PET-MAD-S 1.6 (machine-learned potential) predicts that RbHS (space group P2₁/m) (biaxial ε∥ = -0.75%, (010) plane) has a V/N of 26.0 A^3/atom.
GGA-PBEsol predicts that Cu2TaNbO6 (space group C2/m) has a calculated bandgap energy of 1.32 eV.
rVV10 gives TiP₂O₆F₂ (space group P3̄m1) (biaxial ε∥ = +1.5%, (0001) plane) a V/N of 13.0 A^3/atom.
HSE06 gives Mg2HgSSe2 (space group P3m1) an E_f of -1.06 eV per atom.
HSE06 predicts that L21 TaCo₂Ga (under biaxial strain of -3.6% in the (001) plane, other dimensions fixed) has a lowest ω_opt(Γ) (< 0 if imaginary) of 195.5 1/cm.
PET-MAD-S 1.6 (machine-learned potential) predicts that B7P2As3Sb2 (space group R3m) has a VRH shear modulus G of 111.6 GPa, an aggregate Young's modulus Y (VRH) of 261.7 GPa, a stiffness matrix element C11 of 292.3 GPa, a stiffness matrix element C12 of 61.17 GPa, a stiffness matrix element C13 of 40.51 GPa and a stiffness matrix element C33 of 329.5 GPa.
r2SCAN+D3(BJ) gives InGeTe₃ (space group P3̄1m) an E_f of -0.27 eV per atom.
r²SCAN gives anatase TiO₂ (space group I4₁/amd) ([100] axis strained by +1.5%, remaining dimensions unchanged) a strain energy of 2.781 meV per atom and an applied uniaxial stress (σ > 0 for tension) of 5.081 GPa.
N12-SX predicts that zinc-blende GaAs ([111] axis strained by +3.6%, remaining dimensions unchanged) has a calculated direct band gap of 0.970 eV, a strain energy of 18.33 meV per atom and an applied uniaxial stress (σ > 0 for tension) of 6.112 GPa. Measurements on unstrained GaAs (sphalerite, F-43m) find a band gap of 1.42 eV (298 K).
BLYP predicts that AlB2-type CaSi₂ (at a pressure of 2.5 GPa) (remark: without LO-TO splitting) has a highest optical phonon frequency at Γ of 380 1/cm. Measurements on CaSi2 (layered Zintl phase, R-3m) at ambient pressure find a highest zone-centre phonon of 415 cm⁻¹ (powder, Raman spectroscopy).
v2-sregTM gives RbLi2CuS2 (space group I4/mmm) a mh* (harmonic average over directions) of 1.192 m0.
MACE-MPA-0+D3(BJ) (machine-learned potential) gives CdGeN₂ (space group I4̄2d) a V/N of 13.2 A^3/atom.
r²SCAN gives CsNaZn₂P₂ (space group P3̄m1) a mh* (harmonic average over directions) of 0.233 m0.
MACE-MPA-0 (machine-learned potential) predicts that Ta₄W₃ (space group I4/mmm) has a stiffness matrix element C44 of 70.55 GPa, a Poisson's ratio (Voigt–Reuss–Hill average) of 0.357, a longitudinal sound velocity vl (polycrystalline) of 4.748 km s⁻¹, a polycrystalline transverse sound velocity of 2.239 km s⁻¹ and a Debye temperature from elastic constants of 290.4 K.
GGA-PBEsol gives SrCu₂Ag₃ (space group R3m) a V/N of 18.5 A^3/atom.
LDA gives Pb₄ZnS₃Se₂ (space group I4mm) (remark: doubtful: the gap is so narrow that the bands may be crossed or inverted) a calculated bandgap energy of 0.03 eV.